Calculated properties

[PET-OMat-S (machine-learned potential)] monoclinic Cu3NiPt2 (No. 12): ΔE_f = -0.12 eV/atom
[PBEsol] CdSn3Se4 (P4/mmm): ΔE_f = -0.44 eV/atom
[LDA] monoclinic Pt3SnS8 (No. 10), 2D sheet, thickness 1 layer (remark: doubtful: it includes the strain energy of another functional's geometry): ΔE_f = -0.48 eV/atom
[PBEsol] hexagonal SrLiP (No. 194): ΔE_f = -1.01 eV/atom
[r²SCAN] monoclinic HgCu2GeS3Se (No. 8): ΔE_f = -0.37 eV/atom
[MACE-MPA-0 (machine-learned potential)] tetragonal Ni4Sc5Mg (No. 123): ΔE_f = -0.41 eV/atom
[AM05] cubic Cu3AsSe4 (No. 215): ΔE_f = -0.11 eV/atom [experiment: Cu3AsSe4 (I-42m): formation enthalpy -150 kJ/mol (at 298 K, by electromotive force measurements)]
[r²SCAN+SOC] tetragonal Al3Zr5 (No. 140) (remark: doubtful: it includes the strain energy of another functional's geometry): ΔE_f = -0.42 eV/atom [experiment: formation enthalpy -384 kJ/mol, or -0.4975 eV/atom (Knudsen effusion)]
[r²SCAN+D4] K4OBr2 (I4/mmm): ΔE_f = -1.72 eV/atom
[r²SCAN] La4HfAs5 (I4): ΔE_f = -1.65 eV/atom
[r²SCAN+rVV10] tetragonal MoOI4 (No. 87): ΔE_f = -0.89 eV/atom
[MACE-MPA-0 (machine-learned potential)] monoclinic Rh8Ir7CoTi8 (No. 3): ΔE_f = -0.68 eV/atom
[vdW-DF2] tetragonal Ga2Sr3O6 (No. 139) (remark: doubtful: it includes the strain energy of another functional's geometry): ΔE_f = -2.66 eV/atom
[PET-MAD-S 1.6 (machine-learned potential)] monoclinic Sn2Pb6Te5S3 (No. 8): ΔE_f = -0.49 eV/atom
[PET-OMat-S (machine-learned potential)] Lu2S2Te (Immm): ΔE_f = -1.83 eV/atom
[r²SCAN] orthorhombic Al9WTi2 (No. 69): ΔE_f = -0.38 eV/atom